DFT results

orthorhombic KCuS (No. 62) by r2SCAN meta-GGA -> atomic volume 29.9 Å3/atom
monoclinic Li2CaGeO4 (No. 7) by r2SCAN meta-GGA -> atomic volume 12.2 Å3/atom; vs measured: Li2CaGeO4 (I-42m): volume = 10.89 Å³/atom (diffraction)
cubic MnRhPdSn (No. 216) by r2SCAN meta-GGA -> atomic volume 15.8 Å3/atom
AgBiO2 (C2/c) by r2SCAN meta-GGA -> atomic volume 18.2 Å3/atom
CsCl-type RbF by DFT (PBE) -> atomic volume 20.6 Å3/atom; vs measured: RbF (Fm-3m): volume = 22.43 Å³/atom (diffraction)
Tl4SnSe3 (I4/mcm) by DFT (PBE) -> atomic volume 29.4 Å3/atom
orthorhombic AgAuHgP2 (No. 63) by r2SCAN+rVV10 -> atomic volume 21.0 Å3/atom
tetragonal LiAuI2 (No. 111) by r2SCAN+rVV10 -> atomic volume 32.7 Å3/atom
hexagonal EuPt2Sb (No. 194) by r2SCAN meta-GGA -> atomic volume 21.6 Å3/atom
rhombohedral Ca3SiO5 (R3m) by r2SCAN meta-GGA -> atomic volume 13.6 Å3/atom; vs measured: volume = 13.10 Å³/atom (diffraction)
LiCoCl2 (R-3m) by r2SCAN+rVV10 -> atomic volume 15.9 Å3/atom
hexagonal YCo4Ni (No. 194) by r2SCAN meta-GGA -> atomic volume 13.7 Å3/atom